First-principles data

formula & space group & system & theory & remark & result & lab value \\
\hline
CaIn2Te4 & I-4 & - & AM05 & - & lowest optical phonon at the zone centre (negative if imaginary) 50.04 cm⁻¹ & - \\
rhombohedral yttrium monoaluminate (YAlO$_3$) & R$\bar{3}$ & at 4.5 gigapascals & HSE06 & - & calculated smallest direct gap 6.591 eV & - \\
epsilon-cobalt monosilicide & - & - & MACE-MPA-0 (machine-learned potential) & - & volume 10.7 Å³ per atom & - \\
hexagonal La$_2$SSe$_2$ & P$\bar{6}$m2 & (10$\bar{1}$0) in-plane biaxial strain of +2.4% & PBE & without LO-TO splitting & highest zone-center phonon frequency 308 cm⁻¹ & - \\
monoclinic Sb$_2$BP$_2$As & Cm & - & PBE+D3(BJ) & - & formation energy 0.20 eV per atom & - \\
GeSi5N8 & I-4 & - & PBE & doubtful & hole mass (harmonic mean over directions) 1.341 m_e & - \\
LaB2 & P6/mmm & +3% biaxial strain in the (11-20) plane, other dimensions held & PBEsol & without LO-TO splitting & highest zone-center phonon frequency 578 cm⁻¹ & - \\
Bi3SbTe6 & - & sheet & HSE06 & - & ionization potential 5.53 eV & - \\
CoPd & P4/mmm & +1% biaxial strain in the (001) plane & MEAM (force field) & - & volume 13.1 Å³ per atom & - \\
Sc3GaC & Pm-3m & - & PET-MAD-S 1.6 (machine-learned potential) & - & longitudinal speed of sound in a polycrystal 7.521 km/s; transverse speed of sound in a polycrystal 4.732 km/s; elastic Debye temperature 595.1 K & - \\
tetragonal HfCoPt$_6$ & P4/mmm & - & SevenNet-l3i5 (machine-learned potential) & - & elastic constant C44 97.44 GPa; highest zone-centre vibration of the computed cell 224.9 cm⁻¹; Poisson's ratio (Hill average) 0.351; longitudinal speed of sound in a polycrystal 4.266 km/s; transverse speed of sound in a polycrystal 2.042 km/s; elastic Debye temperature 273.4 K & - \\
fluorite CdF2 & Fm-3m & -3% uniaxial strain along [110] & vdW-DF-C09 & doubtful & hole mass (harmonic mean over directions) 2.748 m_e & - \\
monoclinic Ga$_5$AlN$_4$P$_2$ & Cm & - & PET-OMat-S (machine-learned potential) & - & volume 14.2 Å³ per atom & - \\
In3GaTe4 & - & sheet, +3% biaxial strain in its plane & LDA & - & calculated band gap 0.72 eV & - \\
marcasite FeS2 & Pnnm & - & GW (G0W0@PBEsol) & doubtful: the step to a band edge, which was taken from another method's bands, may not hold here & calculated band gap 0.66 eV & - \\
trigonal HfW$_2$MoN$_4$ & P$\bar{3}$m1 & (10$\bar{1}$0) in-plane biaxial strain of +1.5% & r2SCAN & - & lattice constant c 11.77 Å; density 13.61 g/cm³; mean distance to the nearest neighbour 2.209 Å; shortest distance from Hf to its first shell of neighbours 2.278 Å; longest distance from Hf to its first shell of neighbours 2.288 Å; strain normal to the (10-10) plane -1.066 % & - \\
tetragonal NbCuCo$_2$ & P4/mmm & - & PBE & - & formation energy -0.07 eV per atom & - \\
rhombohedral CrVO$_3$ & R3c & - & LAK & - & largest spin moment on one atom 2.955 μB & - \\
monoclinic ordered Hf$_{0.5}$Ti$_{0.5}$C & C2/m & (100) in-plane biaxial strain of +2.4% & r2SCAN & doubtful & energy relative to the unstrained cell 21.30 meV/atom & - \\
orthorhombic AgVOSe & Pmm2 & - & HSEsol & - & net magnetic moment 0.50 μB per atom & - \\
Cd4SSeTe2 & Pm & +3% biaxial strain in the (001) plane, other dimensions held & Stillinger-Weber (force field) & - & lowest optical phonon at the zone centre (negative if imaginary) 58.56 cm⁻¹ & - \\
SrBi2O4 & - & sheet & PBE+D3 & - & ionization potential 4.74 eV & - \\
tetragonal Cd$_4$CBr$_4$ & I4/mmm & - & PBE & - & formation energy -0.12 eV per atom & - \\
cubic ordered Ge$_{0.5}$Si$_{0.5}$O$_2$ & F$\bar{4}$3m & - & MACE-MPA-0 (machine-learned potential) & - & volume 19.2 Å³ per atom & - \\
rhombohedral CuIn & R$\bar{3}$m & - & PBE+D3(BJ) & - & density of states within about 0.2 eV of the Fermi level 0.360 states/eV per atom; mean Fermi velocity 12.05 10⁵ m/s; energy relative to the P3m1 structure -49.72 meV/atom & - \\
tetragonal AgTlI$_2$ & P4/mmm & same cell size and shape as KTlI$_2$ & r2SCAN & - & calculated smallest direct gap 1.748 eV & - \\
hexagonal NbMoTe$_4$ & P$\bar{6}$m2 & - & rVV10 & - & lattice constant a 3.691 Å; lattice constant c 13.82 Å; density 7.122 g/cm³; mean distance to the nearest neighbour 2.804 Å; shortest distance from Nb to its first shell of neighbours 2.829 Å; longest distance from Nb to its first shell of neighbours 2.829 Å & - \\
PbPdO2 & Imma & +1.5% uniaxial strain along [001] & PBEsol & doubtful & density of states within about 0.2 eV of the Fermi level 0.070 states/eV per atom & - \\
tetragonal titanyl fluoride (TiOF$_2$) & P4/mmm & - & HSE06 & - & calculated band gap 3.79 eV & TiOF2 (cubic, Pm-3m): band gap 2.97 eV (powder, UV-Vis diffuse reflectance) \\
rhombohedral Pd$_4$Ga$_3$Si & R3 & - & PBEsol & - & calculated band gap 0.00 eV & - \\
monoclinic In$_3$Se$_2$S & Cm & (001) in-plane biaxial strain of -3% & SevenNet-0+D3(BJ) (machine-learned potential) & - & volume 27.3 Å³ per atom & - \\
ZnSnCl$_6$ & - & two-dimensional crystal & PBEsol & - & ionization potential 7.87 eV & - \\